DFT results

* monoclinic ordered CoGe₀.₅Si₀.₅ (P2₁, No. 4), +4.5% [100] uniaxial strain, lateral dimensions fixed: PBE strain energy Es 17.95 meV atom⁻¹, σ_uniaxial (tensile > 0) 10.13 GPa
* rhombohedral WTeO₆ (R3̄, No. 148): PBE D_calc 6.617 g/cc, mean nearest-neighbour distance 1.919 Å, lattice parameter a 5.171 Å, cell length c 13.25 Å, average distance from the O site to its 2 nearest neighbors 1.923 Å
* monoclinic LiPS₃ (C2/m, No. 12), +2% [010] uniaxial strain, lateral dimensions fixed: HSE06@PBE calculated band-gap energy 2.87 eV
* hexagonal cadmium telluride, -2% equibiaxial strain in (0001): PBE strain perpendicular to the (0001) plane 1.504 %
* orthorhombic ordered Zr₀.₅Ti₀.₅Si₂ (Amm2, No. 38), +2.4% (001) biaxial strain, out-of-plane dimension fixed: PBEsol D(E) averaged from about 0.2 eV below to about 0.2 eV above EF 0.263 states/eV per atom, strain energy Es 19.52 meV atom⁻¹, mean in-plane stress (negative in compression) 8.110 GPa
* rhombohedral AgScPt₃O₈ (R3m, No. 160): MACE-MPA-0+D3(BJ) (machine-learned potential) (remark: without LO-TO splitting) highest Γ-point phonon frequency 586 cm-1
* orthorhombic Zr₂NiAuIn (Cmmm, No. 65), [001]–[010] shear strain: +1.2%: PBEsol D(E) averaged from about 0.2 eV below to about 0.2 eV above EF 0.581 states/eV per atom, strain energy Es 0.608 meV atom⁻¹, shear stress τ 0.884 GPa
* hexagonal AlGa₃B₄N₄Sb₄ (P6̄m2, No. 187): PBE+D3(BJ) D_calc 5.035 g/cc, mean nearest-neighbour distance 2.011 Å, lattice parameter a 7.006 Å, cell length c 6.381 Å, average distance from the Sb site to its 3 nearest neighbors 2.022 Å
* cubic MgCdAl₄O₈ (F4̄3m, No. 216): HSE06 calculated smallest direct gap 5.336 eV
* Ni3Sn4 (C2/m), +1% biaxial strain in the (001) plane: PBEsol distance from Ni to its farthest first-shell neighbor 2.744 Å, strain perpendicular to the (001) plane -0.855 %
* tetragonal PdNi₂Si₃ (P4mm, No. 99), uniaxial [100] strain of +1%: LDA D(E) averaged from about 0.4 eV below to about 0.4 eV above EF 0.276 states/eV per atom, strain energy Es -0.009 meV atom⁻¹, σ_uniaxial (tensile > 0) 0.195 GPa
* tetragonal Sc₂PBr (P4/mmm, No. 123), pressure: 12 GPa: PBEsol ΔV/V0 -10.19 %
* rhombohedral Co₃NiSi₄ (R3, No. 146), +1.5% (0001) biaxial strain, out-of-plane dimension fixed: PBEsol mean nearest-neighbour distance 2.326 Å, shortest center-to-vertex distance in the Si coordination polyhedron 2.321 Å, distance from Si to its farthest first-shell neighbor 2.774 Å
* tetragonal SrCaNb₂O₆ (P4/mmm, No. 123): PBE lattice parameter a 4.042 Å, cell length c 8.083 Å, D_calc 5.149 g/cc, mean nearest-neighbour distance 2.182 Å
* Zr3Mn8Si (P3m1), spins ferromagnetic: PBEsol net spin moment 0.04 μB/atom
* palladium: r2SCAN D(E) averaged from about 0.2 eV below to about 0.2 eV above EF 2.077 states/eV per atom, average electron speed at the Fermi level 2.878 10⁵ m/s, temperature of fusion (T_fus) 1534 K [experiment: melting point 1827 K (cubic)]
* tetragonal AgMg₂OH₃ (P4/mmm, No. 123): PBEsol mean atomic volume 11.2 Å^3/atom
* tetragonal strontium zirconate (I4/mcm, No. 140), fixed SrTiO₃ cell: PBE (remark: without LO-TO splitting) highest Γ-point phonon frequency 962 cm-1
* Bi4SSe5, sheet: PBEsol lattice parameter a 4.091 Å, cell parameter along the b axis 7.086 Å, mean nearest-neighbour distance 2.845 Å, vertical distance between the top and bottom atoms 7.025 Å
* LaYGa2O6 (P-3m1), on the lattice of LaYLu2O6: HSE06@PBE calculated smallest direct gap 2.926 eV
* MoW₃Se₆Te₂, two-dimensional crystal: PBE (remark: doubtful) ionization potential 4.77 eV
* orthorhombic NbIr (Pmma, No. 51): PET-OMAD-S (machine-learned potential) mean atomic volume 15.6 Å^3/atom [experiment: NbIr (P4/mmm): volume 15.67 Å³/atom (diffraction)]
* tetragonal nickel oxide (P4/nmm, No. 129): LDA D(E) averaged from about 0.2 eV below to about 0.2 eV above EF 0.869 states/eV per atom
* tetragonal Ba₃NbTi₂O₉ (P4/mmm, No. 123): PBE (remark: doubtful) D(E) averaged from about 0.4 eV below to about 0.4 eV above EF 0.191 states/eV per atom
* zinc-blende niobium nitride: PBEsol (remark: without LO-TO splitting) highest Γ-point phonon frequency 440 cm-1
* cubic PbCaZrNbO₆ (F4̄3m, No. 216): r2SCAN D(E) averaged from about 0.2 eV below to about 0.2 eV above EF 0.334 states/eV per atom
* CsSnClI2 (Pmmm), +1% biaxial strain in the (001) plane: PBEsol distance from Sn to its farthest first-shell neighbor 2.744 Å, strain perpendicular to the (001) plane -0.732 %
* trigonal InGa₃Se₂S₂ (P3m1, No. 156): LDA effective mass of electrons 0.12 mₑ
* orthorhombic TaTi₃Si₂Ge₂ (Pmmm, No. 47): PBE distance from Ta to its farthest first-shell neighbor 2.963 Å
* tetragonal KLaSn₂O₆ (P4/mmm, No. 123), initialized in the P4/mmm phase: PBE0@PBE calculated band-gap energy 3.93 eV
* rhombohedral BiSbSeTe₂ (R3m, No. 160), pressure: 3 GPa: PBE+D3(BJ) lowest zone-centre optic mode frequency (negative when imaginary) 51.37 cm-1
* monoclinic HfMoS₄ (Pm, No. 6): PBE D(E) averaged from about 0.2 eV below to about 0.2 eV above EF 0.547 states/eV per atom